{"formula": "TiPtZn", "sg": "P4/nmm", "xc": "HISS", "calculated Eg [eV]": 0.0}
{"formula": "Y₃TaS₇", "sg": "Cmcm", "xc": "HSE", "calculated Eg [eV]": 1.6}
{"formula": "NbRuSb half-Heusler", "case": "ε_biax = -2.4% in the (001) plane", "xc": "HSEsol", "calculated Eg [eV]": 0.8}
{"formula": "SrSb3", "sg": "C2/m", "xc": "HISS", "remark": "doubtful", "calculated Eg [eV]": 0.4}
{"formula": "YIn₂S₃", "sg": "P3̄m1", "xc": "DFT-LDA", "calculated Eg [eV]": 0.0}
{"formula": "Mg2Cd2HgTe5", "sg": "Imm2", "case": "-0.8% biaxial strain in the (100) plane", "xc": "OFR2", "calculated Eg [eV]": 1.2}
{"formula": "CaAuC2", "sg": "Amm2", "case": "on the lattice of CaNiC2", "xc": "HSE", "calculated Eg [eV]": 0.0}
{"formula": "CaAl₂S₄", "sg": "P4̄2m", "xc": "HSE", "calculated Eg [eV]": 3.6, "experiment": "CaAl2S4 (Fddd): band gap = 4.63 eV (single crystal, 300 K, optical energy gap)"}
{"formula": "Li₂CuVS₃Se", "sg": "Cm", "xc": "HSE", "calculated Eg [eV]": 2.3}
{"formula": "Cs3H2F", "sg": "Immm", "case": "-0.75% biaxial strain in the (001) plane", "xc": "DD-RSH-CAM+SOC", "calculated Eg [eV]": 5.4}
{"formula": "Ca₄MgTe₂S₃", "sg": "Imm2", "xc": "HSE", "calculated Eg [eV]": 2.6}
{"formula": "Li₃Sb", "sg": "Fm3̄m", "xc": "PBE0", "calculated Eg [eV]": 1.8, "experiment": "band gap = 1.25 eV (β)"}
{"formula": "PdNiAuIn", "sg": "Pmmm", "case": "ε_biax = -1% in the (001) plane", "xc": "HSE03", "calculated Eg [eV]": 0.0}
{"formula": "9R-ZnS", "xc": "DSH", "calculated Eg [eV]": 3.9, "experiment": "ZnS (phase not stated): band gap = 3.68 eV (bulk, approximate value)"}
{"formula": "SrCl4", "sg": "P-1", "xc": "DFT-LDA", "calculated Eg [eV]": 2.6}
{"formula": "ScGaTe₃", "sg": "Cmc2₁", "xc": "r2SCAN+D3(BJ)", "calculated Eg [eV]": 0.5}